Calculations on interstitial H in Rb3TcN3 (space group P21/c) with r²SCAN, against HSE06's band edges yield a donor depth below Ec of 1.07 eV, an acceptor CTL w.r.t. VBM of 1.19 eV and a trap depth of the deepest defect level, relative to the nearest band edge of 1.07 eV. Calculations on BiSbO4 (space group P21/c) with r²SCAN+rVV10 yield a shear elastic modulus of 52 GPa and an E-modulus of 132 GPa. With HSEsol, we obtain for Ba8Bi15PO48 (space group P312, No. 149) a computed energy band gap of 2.58 eV. With r2SCAN meta-GGA, we obtain for Lu3Co2Cd (space group P4/mmm, No. 123) a crystallographic density Dx of 10.52 g/cm^3, a formation energy ΔEcp relative to the most competing phases of 2 meV per atom, an E_coh of 4.19 eV per atom and a density of states at the Fermi energy of 0.48 per eV per atom. With the study of a defect (r²SCAN+rVV10, against HSE06's band edges), we obtain for the Na interstitial in CdSnAsP (space group I212121, No. 24) a formation energy of the defect with the Fermi level at mid-gap, under growth conditions that favour it of 0.66 eV and a midgap interstitial formation energy E_form relative to the elemental phase of -0.39 eV. With r2SCAN meta-GGA, we obtain for BaZnBe2O4 (space group P-62c, No. 190) a B0 of 130 GPa. Calculations on pyrochlore Y2Mn2O7 with r²SCAN+U yield a volume of 11.1 Å³ per atom. Experimentally, it has a volume of 11.03 Å³/atom (diffraction). With G0W0 with spin-orbit coupling, we obtain for ordered MgTe0.8Se0.2 (space group P3m1, No. 156) a computed energy band gap of 3.35 eV. Calculations on B2 ScCu (space group Pm-3m) with r2SCAN meta-GGA yield a transport spin polarisation Pt (negative for minority spin) of 0.00 %, an ωp,min over all directions of 5.60 eV, an ωp (maximum over directions) of 5.60 eV, a resistivity scaling figure of merit ρ0 × λ of 9.3 10⁻¹⁶ Ω m², a best-axis ρλ product of 9.3 10⁻¹⁶ Ω m² and a ρλ along the worst axis of 9.3 10⁻¹⁶ Ω m². With r2SCAN meta-GGA, we obtain for the wurtzite-stannite Cu2ZnSiS4 (120) surface a r2SCAN molecular adsorption energy of H2 of -0.06 eV. With G0W0 with spin-orbit coupling, we obtain for GeI2Br (space group C2/m) a computed energy band gap of 3.64 eV. With HSE06 hybrid DFT, we obtain for CdSnSbP (space group Cc, No. 9) a valence band complexity factor Nv*K* from HSE06 of 0.9, a minimum effective mass of holes over all directions at the HSE06 level of 0.13 m_0, a largest eigenvalue of the HSE06 hole effective mass tensor of 0.56 m_0, a minimum same-k energy spacing between the topmost valence band and the next near the valence band maximum in HSE06 of 0.09 eV, an assured HSE06 complexity factor for holes of 0.9 and an assured hole DOS mass mdh calculated with the HSE06 hybrid functional of 0.24 m_0.